Computed values

| compound | space group | case | method | remark | result | lab value |
|---|---|---|---|---|---|---|
| SiSn | P6$_3$mc | - | PBEsol | - | shear modulus (Hill average) 38.47 GPa; Young's modulus (Hill average) 95.72 GPa; elastic constant C11 119.7 GPa; elastic constant C12 38.61 GPa; elastic constant C13 26.75 GPa; elastic constant C33 137.2 GPa | - |
| CuPt-ordered Ga$_2$PAs | - | fixed Al$_2$PAs cell | PBEsol | - | shear modulus (Hill average) 47.29 GPa; Young's modulus (Hill average) 116.3 GPa; elastic constant C11 142.5 GPa; elastic constant C12 40.72 GPa; elastic constant C13 31.97 GPa | - |
| cubic BaZrO3 | Pm-3m | started as R3m | LDA | - | shear modulus (Hill average) 103.9 GPa; Young's modulus (Hill average) 260.3 GPa; elastic constant C11 349.9 GPa; elastic constant C12 88.27 GPa; elastic constant C44 88.97 GPa | shear modulus = 103 GPa (cubic perovskite), Young's modulus = 243 GPa |
| trigonal tellurium | P3$_1$21 | - | LDA | doubtful | shear modulus (Hill average) 26.21 GPa; Young's modulus (Hill average) 65.01 GPa; elastic constant C11 61.62 GPa; elastic constant C12 15.34 GPa; elastic constant C13 38.07 GPa; elastic constant C33 97.24 GPa | shear modulus = 16 GPa (trigonal), Young's modulus = 42 GPa (hexagonal), C11 = 32.7 GPa (single crystal, 295 K, sound velocity), C12 = 9 GPa (single crystal, 293 K, ultrasonic), C13 = 25.7 GPa (single crystal), C33 = 71.7 GPa (single crystal) |
| TaSi | Cmmm | - | PET-OMAD-S (machine-learned potential) | - | shear modulus (Hill average) 69.12 GPa; Young's modulus (Hill average) 184.8 GPa; Poisson's ratio (Hill average) 0.337; longitudinal speed of sound in a polycrystal 4.989 km/s; transverse speed of sound in a polycrystal 2.476 km/s; elastic Debye temperature 332.6 K | - |
| Ta3Nb4C7 | C2/m | - | MACE-MPA-0 (machine-learned potential) | - | shear modulus (Hill average) 195.4 GPa; Young's modulus (Hill average) 495.1 GPa; Poisson's ratio (Hill average) 0.267; longitudinal speed of sound in a polycrystal 7.666 km/s; transverse speed of sound in a polycrystal 4.325 km/s; elastic Debye temperature 637.6 K | - |
| Nb3Hf2C2N3 | Imm2 | - | MACE-MPA-0 (machine-learned potential) | - | shear modulus (Hill average) 78.14 GPa; Young's modulus (Hill average) 215.1 GPa; Poisson's ratio (Hill average) 0.377; longitudinal speed of sound in a polycrystal 6.223 km/s; transverse speed of sound in a polycrystal 2.770 km/s; elastic Debye temperature 412.9 K | - |
| ilmenite-type MgSnO3 | R-3 | - | rigid-ion Morse (force field) | - | shear modulus (Hill average) 68.88 GPa; Young's modulus (Hill average) 179.2 GPa; elastic constant C11 286.4 GPa; elastic constant C12 115.7 GPa; elastic constant C13 84.26 GPa; elastic constant C33 225.7 GPa | - |
| Pd$_2$Co$_3$Si$_{10}$ | R$\bar{3}$m | - | PET-OMat-S (machine-learned potential) | - | shear modulus (Hill average) 44.07 GPa; Young's modulus (Hill average) 119.3 GPa; elastic constant C11 206.0 GPa; elastic constant C12 97.84 GPa; elastic constant C13 111.3 GPa; elastic constant C33 170.0 GPa | - |
| TiNbAlC | P$\bar{6}$m2 | - | PET-MAD-S 1.6 (machine-learned potential) | - | shear modulus (Hill average) 120.7 GPa; Young's modulus (Hill average) 287.6 GPa; elastic constant C11 313.9 GPa; elastic constant C12 66.23 GPa; elastic constant C13 94.58 GPa; elastic constant C33 260.0 GPa | - |
| Ba2AsTaO6 | Fm-3m | - | LDA | - | shear modulus (Hill average) 82.37 GPa; Young's modulus (Hill average) 211.8 GPa; elastic constant C11 282.5 GPa; elastic constant C12 106.1 GPa; elastic constant C44 78.69 GPa | - |
| MgZnIn$_4$O$_8$ | F$\bar{4}$3m | - | MACE-MPA-0+D3(BJ) (machine-learned potential) | - | shear modulus (Hill average) 54.91 GPa; Young's modulus (Hill average) 145.3 GPa; elastic constant C11 189.9 GPa; elastic constant C12 110.3 GPa; elastic constant C44 68.16 GPa; Poisson's ratio (Hill average) 0.323 | - |